Computed values

[DFT (PBEsol)] monoclinic SmHO2 (P21/m, no. 11): mean atomic volume = 12 A^3/atom
[optB86b-vdW] hexagonal Rb4KNaSb2 (P-6m2, no. 187): mean atomic volume = 43 A^3/atom
[rVV10] C18H16S2 (P21/c), at 4.5 GPa: mean atomic volume = 8 A^3/atom [measured: C18H16S2 (P21/c) at ambient pressure: volume 10.58 Å³/atom (300 K, diffraction)]
[DFT (r2SCAN)] orthorhombic ordered Sn0.2Ge0.4Si0.4 (Imm2, no. 44): mean atomic volume = 24 A^3/atom
[SevenNet-l3i5 (machine-learned potential)] orthorhombic Ti2CoPd3Ge3 (Amm2, no. 38): mean atomic volume = 15 A^3/atom
[MS2] InAuSb (F-43m): mean atomic volume = 24 A^3/atom
[DFT (r2SCAN)] rhombohedral HgIrF6 (R-3, no. 148): mean atomic volume = 14 A^3/atom
[DFT (r2SCAN)] orthorhombic Cu2CdGeS2Te2 (Fmm2, no. 42), ε_[001] = +0.75%, uniaxial: mean atomic volume = 24 A^3/atom
[PET-MAD-S 1.6+D3(BJ) (machine-learned potential)] tetragonal CuAl2PSe2 (I-4m2, no. 119): mean atomic volume = 21 A^3/atom
[hybrid DFT (HSE06)] tetragonal Be2CuInTe4 (I-42m, no. 121): mean atomic volume = 26 A^3/atom
[rev-vdW-DF2] Ga3AlSe3S (P3m1), at 3 GPa: mean atomic volume = 22 A^3/atom
[PET-OMat-S (machine-learned potential)] PbHgTe2 (C2/m): mean atomic volume = 35 A^3/atom